{"compound": "orthorhombic Sr₄In₂PN", "space_group": "Amm2, orthorhombic", "method": "MACE-MPA-0 (machine-learned potential)", "volume [Å³/atom]": 30}
{"compound": "tetragonal K₂BiNbS₆", "space_group": "P4/m, tetragonal", "system": "external pressure of 6 GPa", "method": "MACE-MPA-0 (machine-learned potential)", "volume [Å³/atom]": 23}
{"compound": "B2 TiRu", "space_group": "Pm3̄m, cubic", "method": "DFT-PBE", "volume [Å³/atom]": 15, "measured": "volume 14.42 Å³/atom (diffraction)"}
{"compound": "zinc-blende GaN", "space_group": "F-43m", "method": "LAK", "volume [Å³/atom]": 12, "measured": "GaN (P63mc): volume 11.52 Å³/atom (diffraction)"}
{"compound": "B3 beryllium selenide", "method": "DFT-r2SCAN", "volume [Å³/atom]": 17}
{"compound": "Ag2PbO2", "space_group": "C2/c", "system": "-3% biaxial strain in the (001) plane", "method": "DFT-r2SCAN", "volume [Å³/atom]": 17, "measured": "unstrained Ag2PbO2 (C2/c): volume 17.34 Å³/atom (diffraction)"}
{"compound": "tetragonal ZrTaC₂", "space_group": "P4/mmm, tetragonal", "method": "DFT-PBEsol", "volume [Å³/atom]": 12}
{"compound": "tetragonal CuInO₂ (copper indium oxide)", "space_group": "P4mm, tetragonal", "method": "DFT-r2SCAN", "volume [Å³/atom]": 12, "measured": "CuInO2 (R-3m): volume 13.60 Å³/atom (diffraction)"}
{"compound": "tetragonal BiFeO₂S", "space_group": "P4mm, tetragonal", "system": "+4.5% [110] uniaxial strain", "method": "DFT-PBE", "volume [Å³/atom]": 17}
{"compound": "monoclinic CoPt₇Ni₆", "space_group": "C2/m, monoclinic", "system": "+1% [001] uniaxial strain", "method": "DFT (LDA)", "volume [Å³/atom]": 13}
{"compound": "ε-gallium selenide", "system": "+2.4% [112̄0] uniaxial strain", "method": "PBE+D3(BJ)", "volume [Å³/atom]": 25, "measured": "unstrained GaSe (P-6m2): volume 24.14 Å³/atom (diffraction)"}
{"compound": "trigonal CsTlI₂", "space_group": "P3̄m1, trigonal", "method": "DFT-PBEsol", "volume [Å³/atom]": 48}